First-principles data

Calculations on Al5As3Sb2 (space group Imm2) (+3% biaxial strain in the (001) plane, other dimensions held) with TM yield an energy relative to the unstrained cell of 19.93 meV/atom and a mean in-plane stress, positive in tension of 4.007 GPa.

Calculations on Be2Zn2TeS3 (space group Cm) with HSE06 hybrid DFT yield an energy of formation of -0.88 eV per atom.

With LAK, we obtain for C3NbRuW (space group Amm2) a density of states within about 0.2 eV of the Fermi level of 0.269 states/eV per atom.

When O2Si (P3221) is measured, the volume is 12.56 Å³/atom (diffraction). Calculations on beta-cristobalite O2Si (space group I-42d) with TM yield a volume of 14.4 Å³ per atom.

Calculations on CdMgTe2 (space group P-4m2) (at 0.5 GPa) with DFT (PBEsol) yield a lowest optical phonon at the zone centre (negative if imaginary) of 40.94 cm⁻¹, a mean lattice thermal conductivity at 300 K of 4.475 W/(m K), a lattice thermal conductivity across the c axis at 300 K of 4.572 W/(m K), a lattice thermal conductivity along the c axis at 300 K of 4.280 W/(m K) and a mean lattice thermal conductivity at 300 K with a single isotope of each element of 4.553 W/(m K).

Calculations on Na2GeMoN4 (space group I-4) (+1.6% uniaxial strain along [001], other dimensions held) with DFT (PBEsol) yield a static permittivity of 13.5.

Calculations on ZrV3CN3 (space group Amm2) with HSE06 hybrid DFT (remark: doubtful: it includes the strain energy of another functional's geometry) yield an energy of formation of -1.04 eV per atom.

With r2SCAN meta-GGA, we obtain for Ca2InPt (space group P4/mmm) a lowest optical phonon at the zone centre (negative if imaginary) of 68.26 cm⁻¹.